rock-salt AgF [Fm-3m]; PBEsol+SOC; volume 14.5 Å³/atom [expt.: volume = 14.89 Å³/atom (diffraction)]
Ba2SnZrO6 [P4/mmm, #123]; PBE+D3(BJ)-ATM; volume 14.6 Å³/atom
Sn2GeSiO8 [P2/m, #10], (001)-plane biaxial strain: +4.5%; MACE-MPA-0 (machine-learned potential); volume 11.1 Å³/atom
HfTa7N8 [Cmmm, #65]; DFT (PBEsol); volume 10.6 Å³/atom
Co2NiCu [R3m, #160], (10-10)-plane biaxial strain: +0.8%; MACE-MPA-0 (machine-learned potential); volume 11.3 Å³/atom
ordered In0.25Al0.75 [Cmmm, #65]; DFT (PBEsol); volume 18.7 Å³/atom
Hf3Ti5N8 [P-4m2]; DFT (PBE); volume 10.5 Å³/atom
NaCu3F7 [C2/c], -3% biaxial strain in the (010) plane; PET-OMat-S (machine-learned potential); volume 12.2 Å³/atom [expt.: unstrained NaCu3F7 (C2/c): volume = 12.06 Å³/atom (diffraction)]
Hf3SiO8 [Pmm2, #25]; PET-MAD-S 1.6 (machine-learned potential); volume 10.8 Å³/atom
AuCu3Sn4 [P2/m, #10]; PW91; volume 20.7 Å³/atom
lithium tantalate [Cmcm, #63]; DFT (PBEsol); volume 14.0 Å³/atom [expt.: LiTaO3 (R3c): volume = 10.56 Å³/atom (diffraction)]
Ga4TeSe2S [P3m1, #156], P3m1 ordered phase, 25% dissimilar pairs; SevenNet-0+D3(BJ) (machine-learned potential); volume 24.9 Å³/atom
β-germanium(IV) bromide, (001)-plane biaxial strain: +4.5%; r2SCAN+D3(BJ); volume 36.5 Å³/atom [expt.: unstrained GeBr4 (P21/c): volume = 34.68 Å³/atom (93 K, diffraction)]
PbCdS2 [R3m, #160]; PET-OMat-S (machine-learned potential); volume 30.8 Å³/atom
InScAsCl [R3m, #160]; r2SCAN+rVV10; volume 29.1 Å³/atom
NaMgP [P63mc, #186]; DFT-LDA; volume 23.5 Å³/atom
Lu2Ge2O5 [P-3m1, #164], at a pressure of 6 GPa; DFT (PBEsol); volume 13.0 Å³/atom
β-cristobalite silicon dioxide [I-42d, #122], (001)-plane biaxial strain: -0.5%; PBE+D4; volume 14.2 Å³/atom [expt.: unstrained SiO2 (P3221): volume = 12.56 Å³/atom (diffraction)]
GdPt2AgZn2 [Imm2, #44], (001)-plane biaxial strain: -2.4%; DFT (PBE); volume 17.2 Å³/atom
ordered AgCl0.5Br0.5 [P4/mmm, #123]; DFT (PBE); volume 21.7 Å³/atom
ordered Ga0.5Al0.5P [R3m, #160], (11-20)-plane biaxial strain: -1.5%; DFT (PBEsol); volume 19.9 Å³/atom
Sn4GeSi7 [Cm, #8], under uniaxial strain of -2% in the [010] direction; PET-OMat-S (machine-learned potential); volume 25.2 Å³/atom
La2ScAlO6 [P-6m2, #187]; SevenNet-0 (machine-learned potential); volume 14.6 Å³/atom
MgZnO2 [R3m], +1% biaxial strain in the (10-10) plane; rigid-ion Morse (force field); volume 12.0 Å³/atom